Simulation summary

Formula	Space group	System	Method	Remark	Result	measured
As2HfOs2Ti	Amm2	(100)-plane biaxial strain: +1%	DFT-LDA	-	elastic strain energy 2.046 meV per atom; half-trace of the in-plane stress tensor (compression negative) 1.182 GPa	-
hexagonal potassium antimonide	-	at 4 GPa	vdW-DF2	-	average electron effective mass 0.13 m_e	-
Hf2GeSiO8	I-4	-	GGA-PBE	-	density ρ 7.932 g/cc; mean NN distance 1.798 Å; a-axis length 4.819 Å; c 10.56 Å; first-shell ⟨d⟩ at the Hf site 2.167 Å	-
Co2NiRu2Si10	Cm	(001)-plane biaxial strain: +1%	BLYP	-	N(E) within ~0.4 eV of EF 0.377 states/eV per atom	-
GeIr4Si3	R3	-	GGA-PBEsol	-	formation energy from the elements -0.51 eV/atom	-
Cs3F6Fe	Fm-3m	-	AM05	-	largest local magnetic moment (spin contribution) 4.147 μ_B	-
CMoSiZr	R3m	-	GGA-PBEsol	-	formation energy from the elements -0.45 eV/atom	-
In2PSb	R3m	-	GGA-PBE	doubtful	N(E) within ~0.2 eV of EF 0.063 states/eV per atom	-
BiScSe2Te	-	sheet	revPBE	-	electron affinity χ 4.91 eV	-
PbSSeSn	R3m	-	PBE0@PBE	doubtful: the gap is so narrow that the bands may be crossed or inverted	theoretical direct band gap 0.040 eV	-
Se8TaW3	Pmm2	(010)-plane biaxial strain: +3%	GGA-PBEsol	-	theoretical electronic band gap 0.00 eV	-
orthorhombic barium hydride	-	-	optB88-vdW	-	volume per atom 18.5 Å3/atom	volume = 18.54 Å³/atom (diffraction)